- orthorhombic zirconium disilicide (space group Cmcm, #63), +1.5% uniaxial deformation along [100]: DFT (r2SCAN) reflectance at 589 nm 52.55 %, refractive index at 589 nm 4.301, extinction coefficient at 589 nm 2.856, refractive index at 193 nm 1.689, extinction coefficient at 193 nm 2.982 [experimental value: unstrained ZrSi2 (Cmcm): refractive index = 3.544]
- rhombohedral Al₂NP (space group R3m, #160), (101̄0)-plane biaxial strain: +0.8%: rev-vdW-DF2 reflectance at 589 nm 24.90 %, refractive index at 589 nm 2.982, extinction coefficient at 589 nm 0.163, refractive index at 193 nm 2.214, extinction coefficient at 193 nm 2.136
- trigonal MgIn₂SnO₆ (space group P3̄m1, #164): rev-vdW-DF2 reflectance at 589 nm 15.80 %, refractive index at 589 nm 2.230, extinction coefficient at 589 nm 0.401, refractive index at 193 nm 1.996, extinction coefficient at 193 nm 0.767
- tetragonal Hf₂VAl (space group P4/mmm, #123): TASK (remark: doubtful: the cells may be in different spin or electronic states, so their differences needn't come from the stated change) reflectance at 589 nm 49.88 %, refractive index at 589 nm 4.183, extinction coefficient at 589 nm 2.554, refractive index at 193 nm 1.311, extinction coefficient at 193 nm 2.013
- tetragonal MgHfYAg (space group P4mm, #99), constrained to the MgHfZrAg lattice: DFT (PBEsol) reflectance at 589 nm 64.04 %, refractive index at 589 nm 2.843, extinction coefficient at 589 nm 4.106, refractive index at 193 nm 1.050, extinction coefficient at 193 nm 1.846
- cubic Ir₃Cd₇ (space group Im3̄m, #229): DFT (r2SCAN) reflectance at 589 nm 60.71 %, refractive index at 589 nm 2.757, extinction coefficient at 589 nm 3.735, refractive index at 193 nm 0.995, extinction coefficient at 193 nm 1.457
- BaCuZn2 (space group R-3m): DFT-LDA reflectance at 589 nm 70.21 %, refractive index at 589 nm 1.065, extinction coefficient at 589 nm 3.168, refractive index at 193 nm 0.737, extinction coefficient at 193 nm 1.329
- tetragonal BaIrPb (space group P4/nmm, #129), P = 8 GPa: OFR2 reflectance at 589 nm 50.90 %, refractive index at 589 nm 3.012, extinction coefficient at 589 nm 2.905, refractive index at 193 nm 1.807, extinction coefficient at 193 nm 2.006
- orthorhombic Hf₂Ga₃ (space group Cmcm, #63): DFT (PBEsol) reflectance at 589 nm 49.91 %, refractive index at 589 nm 3.808, refractive index at 193 nm 1.278, extinction coefficient at 193 nm 2.670
- tetragonal Pd₅ZnBi (space group P4/mmm, #123): MS0 reflectance at 589 nm 67.61 %, refractive index at 589 nm 2.543, extinction coefficient at 589 nm 4.341, refractive index at 193 nm 1.209, extinction coefficient at 193 nm 1.636
- IrRuO3 (space group Pm-3m): rev-vdW-DF2 (remark: doubtful) reflectance at 589 nm 89.03 %, refractive index at 589 nm 0.417, extinction coefficient at 589 nm 3.635, refractive index at 193 nm 1.903, extinction coefficient at 193 nm 1.792
- trigonal AuAgPd₆In₄ (space group P3m1, #156): DFT (r2SCAN) (remark: doubtful: two programs disagree under PBEsol) reflectance at 589 nm 61.65 %, refractive index at 589 nm 1.626, refractive index at 193 nm 1.438
- cubic Ir₃Pb₇ (space group Im3̄m, #229): DFT (PBEsol) reflectance at 589 nm 57.23 %, refractive index at 589 nm 4.039, extinction coefficient at 589 nm 3.518, refractive index at 193 nm 0.896, extinction coefficient at 193 nm 2.356
- cubic silver orthophosphate (space group P4̄3n, #218), (001)-plane biaxial strain: +1.5%: PBE0 reflectance at 589 nm 9.137 %, refractive index at 589 nm 1.867, extinction coefficient at 589 nm 0.000, refractive index at 193 nm 2.195, extinction coefficient at 193 nm 0.281 [experimental value: unstrained Ag3PO4 (P-43n): refractive index = 1.975 (powder, at 589 nm, grain immersion in index oils)]
- monoclinic TaPt₇ (space group C2/m, #12): r2SCAN-L reflectance at 589 nm 66.58 %, refractive index at 589 nm 3.293, extinction coefficient at 589 nm 4.581, refractive index at 193 nm 1.398, extinction coefficient at 193 nm 1.797
- γ′-tetracobalt nitride, P = 12 GPa: DFT (PBEsol) reflectance at 589 nm 56.92 %, refractive index at 589 nm 2.427, extinction coefficient at 589 nm 3.285, refractive index at 193 nm 1.511, extinction coefficient at 193 nm 1.749
- tetragonal NiBeZn₂S₄ (space group I4̄2m, #121): DFT (r2SCAN) reflectance at 589 nm 17.02 %, refractive index at 589 nm 2.357, extinction coefficient at 589 nm 0.302, refractive index at 193 nm 3.010, extinction coefficient at 193 nm 1.382
- orthorhombic TiTaCr₂N₄ (space group Pmm2, #25), P = 4.5 GPa: DFT (PBEsol) (remark: doubtful) reflectance at 589 nm 53.99 %, refractive index at 589 nm 2.790, refractive index at 193 nm 2.384
- Ge3Si3C4 (space group Imm2), +2.25% shear strain between [010] and [100]: OFR2 reflectance at 589 nm 22.56 %, refractive index at 589 nm 2.754, extinction coefficient at 589 nm 0.364, refractive index at 193 nm 2.479, extinction coefficient at 193 nm 2.814
- trigonal SnGeSe₃ (space group P3̄1m, #162): r2SCAN+rVV10 reflectance at 589 nm 34.63 %, refractive index at 589 nm 3.463, extinction coefficient at 589 nm 1.127, refractive index at 193 nm 1.599, extinction coefficient at 193 nm 2.198
- PtRu8 (space group I4/mmm), on the lattice of PtNi8: DFT (PBEsol) reflectance at 589 nm 76.25 %, refractive index at 589 nm 3.373, extinction coefficient at 589 nm 6.139, refractive index at 193 nm 0.594, extinction coefficient at 193 nm 3.020
- tetragonal Zr₂GePTe₂ (space group P4̄m2, #115): MS-PBEl reflectance at 589 nm 44.09 %, refractive index at 589 nm 4.068, extinction coefficient at 589 nm 1.848, refractive index at 193 nm 1.517, extinction coefficient at 193 nm 2.311
- monoclinic Pt₂Ni₃B₂ (space group C2/m, #12), P = 3 GPa: DFT (r2SCAN) reflectance at 589 nm 59.10 %, refractive index at 589 nm 2.555, extinction coefficient at 589 nm 3.514, refractive index at 193 nm 1.846, extinction coefficient at 193 nm 1.664
- YSc2Au3 (space group P4/mmm): DFT (PBEsol) reflectance at 589 nm 45.86 %, extinction coefficient at 589 nm 2.113, extinction coefficient at 193 nm 2.369
- cubic Ru₆CoCu (space group Pm3̄, #200): DFT (r2SCAN) reflectance at 589 nm 67.53 %, refractive index at 589 nm 3.003, refractive index at 193 nm 0.815, extinction coefficient at 193 nm 2.388
- orthorhombic MgCd₂Zn₂O₅ (space group C222₁, #20): SG4 reflectance at 589 nm 13.80 %, refractive index at 589 nm 2.056, extinction coefficient at 589 nm 0.450, refractive index at 193 nm 2.003, extinction coefficient at 193 nm 0.630
- orthorhombic TiPtO₄ (space group Cmmm, #65): rev-vdW-DF2 reflectance at 589 nm 34.30 %, refractive index at 589 nm 3.690, extinction coefficient at 589 nm 0.687, refractive index at 193 nm 2.286, extinction coefficient at 193 nm 1.914, lowest optical phonon at the zone centre (negative if imaginary) 48.74 cm⁻¹
- tetragonal Au₅Al₂ (space group I4/mmm, #139), P = 2.5 GPa: AM05 reflectance at 589 nm 62.43 %, refractive index at 589 nm 1.804, extinction coefficient at 589 nm 3.368, refractive index at 193 nm 1.658, extinction coefficient at 193 nm 1.510
- Na2Cd2GeSn (space group P-6m2), on the lattice of Na2Zn2GeSn: DFT (r2SCAN) reflectance at 589 nm 34.85 %, refractive index at 589 nm 1.754, extinction coefficient at 589 nm 1.784, refractive index at 193 nm 0.807, extinction coefficient at 193 nm 1.975
- hexagonal Cr₄NiGaC₂ (space group P6̄m2, #187): MN12-L reflectance at 589 nm 59.59 %, refractive index at 589 nm 3.472, extinction coefficient at 589 nm 3.791, refractive index at 193 nm 2.119, extinction coefficient at 193 nm 2.873
- tetragonal VBBiO (space group P4/nmm, #129): DFT (PBEsol) reflectance at 589 nm 66.16 %, refractive index at 589 nm 3.498, extinction coefficient at 589 nm 4.595, refractive index at 193 nm 0.822, extinction coefficient at 193 nm 1.817
- orthorhombic Ag₂HgPbS₂Te₂ (space group Aem2, #39): DFT (r2SCAN) reflectance at 589 nm 27.56 %, extinction coefficient at 589 nm 1.144, refractive index at 193 nm 1.647, extinction coefficient at 193 nm 1.736